Experiment gives AgC3N4H2 (Pna21) a volume of 11.56 Å³/atom (298 K, diffraction). We ran r2SCAN on AgC3N4H2 [Pna21] and found that its cell volume per atom is 11.7 Å³/atom.
We ran r2SCAN on ScAl₃N₄ [Pmn2₁, #31] and found that its heat of formation is -1.66 eV per atom.
When BaCdF₄ [Cmc2₁, #36] is calculated with r2SCAN+rVV10, the theoretical density is 5.45 g/cm^3, the energy above the convex hull of competing phases is 40 meV/atom and the cohesive energy (E_coh) is 4.52 eV per atom.
We ran r2SCAN+rVV10 on SrCu₂O₂ [I4₁/amd, #141] and found that its cell volume per atom is 14.3 Å³/atom.
We ran r2SCAN+rVV10 on a (3 1 0) slab of Nd₃InS₆ [Pnnm, #58] (remark: perhaps lowered by a distortion) and found that its surface energy γ is 1.00 J m-2.
When YB12 [Fm-3m] is calculated with r2SCAN, the product λ⟨ω²⟩ of EPC constant and mean square phonon frequency in r2SCAN, with any SOC correction is 1097 meV² and the r2SCAN logarithmically averaged phonon energy ħω_log, with the spin-orbit coupling correction if any is 44.5 meV.
We ran r2SCAN+rVV10 on Nb₂Mo [I4/mmm, #139] and found that its compression modulus is 208 GPa.
We ran r2SCAN on Sr₂Mg₂Cd₁₅ [R3̄m, #166] and found that its cell volume per atom is 23.5 Å³/atom.
We ran r2SCAN+U on MgNiGe₂O₆ [C2/c, #15] and found that its compression modulus is 139 GPa.
We ran r2SCAN on a (0 1 0) slab of ZrVO₄ [C2/c, #15] and found that its ionisation energy is 5.65 eV.
When Y₂ScN₃ [P3̄m1, #164] is calculated with HSE06, the calculated direct gap Eg^dir is 1.64 eV.
When a (1 1 1) slab of sigma-Ta₂Al is calculated with r2SCAN, the surface energy γ is 2.64 J m-2.
When Ag₃AsSe₄ [Pmn2₁, #31] is calculated with r2SCAN, the cell volume per atom is 25.3 Å³/atom.
We ran r2SCAN on SmAuSn [P6₃mc, #186] (remark: only rough, in a semimetal) and found that its second-largest principal plasma energy ħω_p as a fraction of the largest is 1.
We ran r2SCAN+rVV10 on Tl₂Cu₂SnTe₄ [Fmm2, #42] and found that its theoretical density is 7.62 g/cm^3, its energy above the convex hull of competing phases is 19 meV/atom and its cohesive energy (E_coh) is 3.16 eV per atom.
When a (1 1 0) slab of Tb₃Ga₈ [Immm, #71] is calculated with r2SCAN, the vacuum work function is 3.99 eV.